Computed values

O1 Pt2 Te1, sheet by GGA-PBEsol => theoretical band gap 0.00 eV
triclinic Ge1 O4 Si1 in P1, C2 order with 75% unlike pairs by HSE06@PBE => theoretical band gap 5.92 eV
matlockite (PbFCl) in P4/nmm, +3% biaxial strain in the (001) plane, other dimensions held by GLLB-SC => theoretical band gap 6.10 eV [experiment: unstrained PbFCl (P4/nmm): optical gap 4.59 eV (single crystal, transmission edge)]
trigonal Hf1 S1 Se1 in P3m1, +4.5% shear strain between [1-100] and [0001] by HSE => theoretical band gap 1.22 eV
B2 RuAl in Pm-3m, +2.4% biaxial strain in the (001) plane, other dimensions held by WC => theoretical band gap 0.00 eV [experiment: unstrained RuAl (Pm-3m): band gap 0 eV (metallic, no gap)]
tetragonal K1 La1 O6 Sn2 in P4/mmm by LDA => theoretical band gap 1.41 eV
Br6 Pb1 Ti1, sheet, +3.2% uniaxial strain along a shortest lattice vector, other dimensions held by HSE => theoretical band gap 2.42 eV
tetragonal Co3 Fe2 Pt3 in P4mm, -1% uniaxial strain along [100] by LDA => theoretical band gap 0.00 eV
MnFe3B4 in Pm by r²SCAN => theoretical band gap 0.00 eV
monoclinic As1 Bi1 Pb2 S6 in C2/m by LDA => theoretical band gap 0.00 eV
monoclinic Al1 La1 N4 Sc2 in P2/m by r²SCAN => theoretical band gap 0.69 eV
trigonal Ge2 Sc2 Te5 in P-3m1, -1.2% biaxial strain in the (0001) plane by LDA => theoretical band gap 0.57 eV
cubic perovskite LaAlO3, -0.8% uniaxial strain along [111] by GW (G₀W₀@PBE) => theoretical band gap 4.74 eV [experiment: unstrained LaAlO3 (perovskite): band gap 5.6 eV (d-state bandgap)]
monoclinic O4 Sc1 Ta1 in Pc, at 12 GPa by GW (G₀W₀@PBEsol) => theoretical band gap 5.03 eV
trigonal Cu2 Ru4 Ta3 Ti3 in P-3m1, -1.2% biaxial strain in the (0001) plane by r²SCAN+rVV10 => theoretical band gap 0.00 eV
In2Ga2SeTe3 in Fmm2, -1.5% biaxial strain in the (100) plane by r²SCAN+rVV10 => theoretical band gap 0.26 eV
hexagonal C2 Ge1 Sn3 in P63mc, -1.5% biaxial strain in the (0001) plane by revTPSS => theoretical band gap 0.00 eV
hexagonal LaH3O3 in P63/m by HSEsol => theoretical band gap 5.20 eV
monoclinic As3 Ga4 In4 P5 in Cm, Cm order with 58% unlike pairs by HSE06@PBE => theoretical band gap 0.92 eV
Sc2Bi2As3Br3 in C2/m by PBE+D3(BJ) => theoretical band gap 0.00 eV
MnFePd in I4mm, on the lattice of MnFeNi by GGA-PBE => theoretical band gap 0.00 eV
orthorhombic Cd3 In2 Pt3 in Pmm2 by LDA => theoretical band gap 0.00 eV
trigonal S1 Se1 Zr1 in P3m1 by r²SCAN => theoretical band gap 0.73 eV [experiment: S1 Se1 Zr1 (P-3m1): band gap 1.46 eV (single crystal, n-type, approximate)]
beta-TeO3, +2.25% shear strain between [0001] and [11-20] by HSE06+D3(BJ) => theoretical band gap 2.72 eV [experiment: unstrained TeO3 (VF3-type rhombohedral (phase I, beta-TeO3), R-3c): band gap 3.25 eV (powder)]
monoclinic Co1 Ni3 Si4 in Pm, +2% biaxial strain in the (100) plane by LDA => theoretical band gap 0.00 eV
cubic Br4 Pb1 in P-43m by HSE06@PBE => theoretical band gap 1.48 eV
zinc-blende AlP, +1.5% uniaxial strain along [001], other dimensions held by HSE => theoretical band gap 2.29 eV [experiment: unstrained AlP (F-43m): band gap 2.52 eV]
hexagonal C1 Ca2 P2 Y2 in P-6m2 by GGA-PBE => theoretical band gap 0.00 eV
rhombohedral Al2 In2 N5 Sc1 in R3m by MS2 => theoretical band gap 1.22 eV
Ca2H2ClBr in P4mm by GW (G₀W₀@PBE) => theoretical band gap 6.30 eV
tetragonal O9 Pb3 Sn1 Ti2 in P4/mmm, at 3 GPa by r²SCAN => theoretical band gap 2.10 eV
trigonal Al1 B2 In1 N4 in P3m1 by PBE0@PBE => theoretical band gap 2.53 eV